| crystal | symmetry | case | theory | remark | atomic volume [Å^3/atom] | experimental value |
|---|---|---|---|---|---|---|
| GaPtLi$_2$ | F$\bar{4}$3m, #216 | - | DFT (PBEsol) | - | 14 | volume = 13.97 Å³/atom (diffraction) |
| hexagonal close-packed Zn | - | uniaxial strain ε = -1% along [0001] | DFT (PBE) | - | 15 | unstrained Zn (P63/mmc): volume = 15.21 Å³/atom (diffraction) |
| GaAlCu$_2$S$_4$ | I$\bar{4}$, #82 | biaxially strained by -3% in the (001) plane | PET-OMAD-S (machine-learned potential) | - | 18 | - |
| MnSb | P6$_3$/mmc, #194 | - | DFT (PBEsol) | - | 19 | volume = 21.42 Å³/atom (diffraction) |
| BeTeO4 | I-4 | - | MACE-MPA-0 (machine-learned potential) | - | 15 | - |
| GaInYN$_3$ | C2/m, #12 | external pressure of 12 GPa | MACE-MPA-0 (machine-learned potential) | - | 12 | - |
| MoV$_2$TaSe$_6$ | R3, #146 | biaxially strained by +0.75% in the (0001) plane | DFT (PBE) | doubtful | 21 | - |
| InScN$_2$ | R$\bar{3}$m, #166 | biaxially strained by +2% in the (0001) plane | PET-OMAD-S (machine-learned potential) | - | 12 | - |
| GeSiO$_4$ | C2, #5 | - | SevenNet-l3i5 (machine-learned potential) | - | 16 | - |
| In$_2$Co$_3$S$_2$ | R$\bar{3}$m, #166 | - | PET-OMat-S (machine-learned potential) | - | 16 | volume = 15.93 Å³/atom (diffraction) |
| BaCu2As2 | I4/mmm | - | DFT (PBE) | - | 21 | - |
| In4Ga3As7 | R3m | R3m order with 14% unlike pairs | GFN1-xTB (tight binding) | - | 26 | - |
| Ni$_2$Pt$_3$Fe$_5$ | P4/mmm, #123 | external pressure of 10 GPa | DFT (PBEsol) | - | 12 | - |
| wurtzite InN | P63mc | +3% biaxial strain in the (0001) plane | PET-OMat-S+D3(BJ) (machine-learned potential) | - | 16 | unstrained InN (P63mc): volume = 15.39 Å³/atom (diffraction) |
| Al4In4Sb5As3 | P3m1 | - | DFT-LDA | - | 29 | - |
| Ag$_2$SrSi$_2$ | I4/mmm, #139 | - | DFT (PBE) | - | 21 | volume = 20.11 Å³/atom (diffraction) |